Computed values

| formula | space group | theory | formation energy from the elements [eV/atom] | measured |
|---|---|---|---|---|
| scandium carbide (Sc3C4) | I4/m | r2SCAN | -0.51 | - |
| HfTaN | P4/nmm | r2SCAN | -1.23 | - |
| RbNbS2 | P-6m2 | r2SCAN+rVV10 | -1.38 | - |
| spinel manganese thiochromite | - | r2SCAN | -1.11 | - |
| rock-salt ThC | Fm-3m | r2SCAN | -0.41 | formation enthalpy = -123.8 kJ/mol (298 K, standard enthalpy of formation) |
| intermetallic NaSn | Cmcm | rev-vdW-DF2 | -0.20 | NaSn (I41/acd): formation enthalpy = -45.9 kJ/mol (at 298 K) |
| LaAsS | Pnma | r2SCANh | -1.96 | - |
| Bi2Sb2Te3 | R-3m | r2SCAN+rVV10 | -0.10 | - |